TaWO5 in C2/c
functional: r2SCAN
maximum local moment m_max: 0.37 μB
μ0M: 0.00 T
ferromagnetic stabilization energy relative to the lowest competing magnetic order: -22 meV per magnetic atom

AgVP2S6 in P1
functional: r²SCAN+rVV10
remark: the magnetic order is undecided
maximum local moment m_max: 1.76 μB
μ0M: 0.11 T
ferromagnetic stabilization energy relative to the lowest competing magnetic order: 1 meV per magnetic atom

SrRu2O6 in P-31m
functional: r2SCAN
maximum local moment m_max: 1.41 μB
μ0M: 0.00 T
ferromagnetic stabilization energy relative to the lowest competing magnetic order: -202.2 meV per magnetic atom
experimental value: ordered moment 1.3 μB (for Ru)

LaTi2Pd2 in C2/m
functional: r2SCAN
maximum local moment m_max: 0.80 μB
μ0M: 0.00 T
abs(P(EF)): 0.00 %
ferromagnetic stabilization energy relative to the lowest competing magnetic order: -9 meV per magnetic atom

Cu11V6O26 in P-1
functional: r²SCAN+U
maximum local moment m_max: 0.71 μB
μ0M: 0.00 T
ferromagnetic stabilization energy relative to the lowest competing magnetic order: -9 meV per magnetic atom

Fe3H9S2O15 in P1
functional: r²SCAN+U+rVV10
maximum local moment m_max: 4.01 μB
μ0M: 0.00 T
ferromagnetic stabilization energy relative to the lowest competing magnetic order: -86 meV per magnetic atom

Gd2W4O15 in P21/c
functional: r²SCAN+U
remark: the magnetic order is undecided
maximum local moment m_max: 6.87 μB
μ0M: 0.00 T
ferromagnetic stabilization energy relative to the lowest competing magnetic order: 0.0 meV per magnetic atom

γ′-trinickel aluminide
functional: revTPSS
maximum local moment m_max: 0.30 μB
μ0M: 0.22 T
abs(P(EF)): 63 %
ferromagnetic stabilization energy relative to the lowest competing magnetic order: 12 meV per magnetic atom
experimental value: ordered moment 0.075 μB (cubic Cu3Au type (L1_2), for Ni, magnetisation), saturation moment per atom 0.0575 μB (L12)

Li2Ni3F8 in P4332
functional: r²SCAN+U
remark: the magnetic order is undecided
maximum local moment m_max: 1.74 μB
μ0M: 0.48 T
ferromagnetic stabilization energy relative to the lowest competing magnetic order: 0.0 meV per magnetic atom

Mn2Fe3Ga3 in C2/m
functional: r2SCAN
maximum local moment m_max: 3.51 μB
μ0M: 0.00 T
abs(P(EF)): 0.00 %
ferromagnetic stabilization energy relative to the lowest competing magnetic order: -27.1 meV per magnetic atom

Y3FeAl3Si2 in P-62m
functional: r2SCAN
maximum local moment m_max: 2.17 μB
μ0M: 0.00 T
abs(P(EF)): 0.00 %
ferromagnetic stabilization energy relative to the lowest competing magnetic order: -225 meV per magnetic atom

MnPd3Zn12 in P4/mmm
functional: r2SCAN
maximum local moment m_max: 3.59 μB
μ0M: 0.18 T
abs(P(EF)): 11 %
ferromagnetic stabilization energy relative to the lowest competing magnetic order: 19 meV per magnetic atom

Mn6Co5Ga in P3m1
functional: r2SCAN
maximum local moment m_max: 3.38 μB
μ0M: 1.46 T
abs(P(EF)): 100 %
ferromagnetic stabilization energy relative to the lowest competing magnetic order: -89 meV per magnetic atom

Mn2VGe in I4/mmm
functional: r2SCAN
maximum local moment m_max: 3.46 μB
μ0M: 0.98 T
abs(P(EF)): 45 %

Y13Co2 in C2/m
functional: r2SCAN
maximum local moment m_max: 1.33 μB
μ0M: 0.00 T
abs(P(EF)): 0.00 %
ferromagnetic stabilization energy relative to the lowest competing magnetic order: -58 meV per magnetic atom

ScMn2B in Cmcm
functional: r2SCAN
maximum local moment m_max: 2.78 μB
μ0M: 0.00 T
abs(P(EF)): 0.00 %
ferromagnetic stabilization energy relative to the lowest competing magnetic order: -104 meV per magnetic atom